First-principles data

K2Zn5As4 (Cmcm) by r2SCAN+rVV10 → volume 21 Å³/atom; vs experiment: volume = 21.57 Å³/atom (173 K, diffraction)
triclinic VSb3C8N8H20F24 (P1, no. 1) by r2SCAN+rVV10 → volume 10 Å³/atom
rhombohedral F48Hf8PdZn7 (R-3, no. 148) by PBE0 → volume 16 Å³/atom
Ni5Si2 (Cccm) by PBEsol → volume 11 Å³/atom
trigonal Te (P3_121, no. 152) by r2SCAN → volume 36 Å³/atom; vs experiment: volume = 33.77 Å³/atom (diffraction)
hexagonal O9Si4Sr (P-6c2, no. 188) by r2SCAN → volume 12 Å³/atom
orthorhombic perovskite CaO3Ru by r2SCAN → volume 11 Å³/atom; vs experiment: volume = 11.29 Å³/atom (diffraction)
rhombohedral GaTe2Tm (R-3m, no. 166) by r2SCAN+rVV10 → volume 30 Å³/atom
monoclinic O12Pb4TiZr3 (Pm, no. 6) by r2SCAN → volume 14 Å³/atom
triclinic CCa16Ge15O48 (P-1, no. 2) by r2SCANh → volume 10 Å³/atom
triclinic As4Be7CdP12Si8 (P1, no. 1) by HSE06 → volume 18 Å³/atom
orthorhombic CoCu8Ho8Pb7 (Fmm2, no. 42) by PBEsol → volume 21 Å³/atom
tetragonal AgAu2Cu (P4/mmm, no. 123) by r2SCAN → volume 16 Å³/atom
tetragonal Al4CdSSb4 (I-4, no. 82) by HSE06+D3 → volume 27 Å³/atom
Na2UTiO6 (R3) by HSEsol → volume 13 Å³/atom
hexagonal Fe3Sc2Si (P6_3/mmc, no. 194) by r2SCAN → volume 14 Å³/atom